At the GGA-PBEsol level, K2AuH5 (I4mm) shows a volume of 16.7 Å³ per atom.

According to GGA-PBEsol, LiSi2Sb3 (Imm2) has a bulk modulus of 37 GPa.

According to MACE-MPA-0 (machine-learned potential), InGaBi2O8 (P-1) has a bulk modulus of 121 GPa.

According to r²SCAN, RbTlInNbTe4 (I222) has an energy of formation of -0.59 eV per atom.

At the MACE-MPA-0 (machine-learned potential) level, CsAuCaTe2 (Cmme) shows an energy of formation of -1.04 eV per atom.

According to GGA-PBEsol, Ti3Pb (Cmcm) (remark: without LO-TO splitting) has a top optical phonon of 270 cm⁻¹.

According to HSE, RhInO4 (P2_1/c) (remark: doubtful: a missing or small moment may come from starting with too little spin, or none) has a theoretical band gap of 0.46 eV.

At the r²SCAN+SOC level, K2CdGeS4 (I-4) (keeping the K2CdGeSe4 lattice) shows a theoretical band gap of 2.41 eV.

At the GGA-PBEsol level, Al3As2Sb (Imm2) (remark: doubtful) shows a hole mass (harmonic mean over directions) of 0.217 m_e.

At the revTPSS level, PdNi2Ga (P4/mmm) (-0.8% biaxial strain parallel to (110)) shows a net moment of 0.21 μB per atom.

According to GGA-PBEsol, In2TaNbO8 (P2) (+1.5% biaxial strain parallel to (010)) (remark: without LO-TO splitting) has a top optical phonon of 783 cm⁻¹.

According to BLYP, IrCuZn4 (P4/mmm) has a density of states within about 0.2 eV of the Fermi level of 0.333 states/eV per atom.

At the r²SCAN+D3(BJ) level, Ti2Sn3S7Se3 (P3m1) shows an energy of formation of -0.90 eV per atom.

According to GGA-PBEsol, VPd3 (Pm-3m) (+2.4% biaxial strain in the (111) plane) (remark: not the ground state) has a density of states within about 0.2 eV of the Fermi level of 1.187 states/eV per atom, a mean Fermi velocity of 2.137 10⁵ m/s, a spin polarisation near the Fermi level of 88.62 %, a largest spin moment on one atom of 1.365 μB, an energy relative to the unstrained cell of 19.57 meV/atom and a mean in-plane stress, positive in tension of 8.677 GPa.

According to r²SCAN-L, Pb2HgSe2Te (P-3m1) has a volume of 29.5 Å³ per atom.

According to BEEF-vdW, rock-salt columbium carbide (Fm-3m) (ε = +2.25% along [111], all other strain components zero) has a density of states within about 0.2 eV of the Fermi level of 0.387 states/eV per atom, a mean Fermi velocity of 7.668 10⁵ m/s, an energy relative to the unstrained cell of 8.536 meV/atom and a uniaxial stress, positive in tension of 11.03 GPa.

According to GGA-PBEsol, Pd3Si (Pm-3m) (keeping the Ni3Si lattice) has a lowest optical phonon at the zone centre (negative if imaginary) of 236.7 cm⁻¹.

According to revTPSS, TiRhCuGa (F-43m) (keeping the TiRhCuSn lattice) has a theoretical band gap of 0.00 eV.

At the HSE level, Ta2Zr5 (I4/mmm) shows an energy of formation of 0.11 eV per atom.

At the r²SCAN level, BaSrSi (Pnma) shows an elastic Debye temperature of 208.4 K.

According to HSE, ZnScInSSe3 (P1) has a mean distance from Sc to its 4 nearest neighbours of 2.550 Å.

At the GGA-PBEsol level, La2Co4SbAs3 (Amm2) shows an energy of formation of -0.72 eV per atom.

According to GGA-PBEsol, TiCuAl4 (Amm2) (remark: without LO-TO splitting) has a top optical phonon of 359 cm⁻¹.

At the MACE-MPA-0 (machine-learned potential) level, Sr2Ni2In5Sn (C2) shows an energy of formation of -0.34 eV per atom.

According to GAM, MgZnGe (F-43m) has a volume of 20.6 Å³ per atom.

At the DFT-LDA level, potassium metatantalate (Pm-3m) shows a theoretical band gap of 2.07 eV. In the lab, it shows a band gap of 3.6 eV (n-type).

According to DFT-LDA, Cu2ZnSnS2Te2 (Fmm2) (at 8 GPa) has a volume of 20.9 Å³ per atom.

At the HSE level, CaCu2GaSi (I4mm) (keeping the CaRh2GaSi lattice) shows a theoretical band gap of 0.00 eV.

According to DFT-LDA, TaNTe (R-3m) (remark: doubtful: it includes the strain energy of another functional's geometry) has an energy of formation of -0.95 eV per atom.

According to r²SCAN, NaTlSeTe (I212121) has an energy of formation of -0.60 eV per atom.

According to r²SCAN, PbZn3Se2STe (Cm) (keeping the CdZn3Se2STe lattice) has a theoretical smallest direct gap of 1.506 eV.

At the HSE level, AlB2-type chromium diboride shows a density of states within about 0.2 eV of the Fermi level of 0.172 states/eV per atom, a spin polarisation near the Fermi level of 6.62 % and a largest spin moment on one atom of 2.477 μB. Experimentally, it has an ordered moment of 0.5 μB (hexagonal C32 (AlB2-type), single crystal, for Cr, neutron scattering).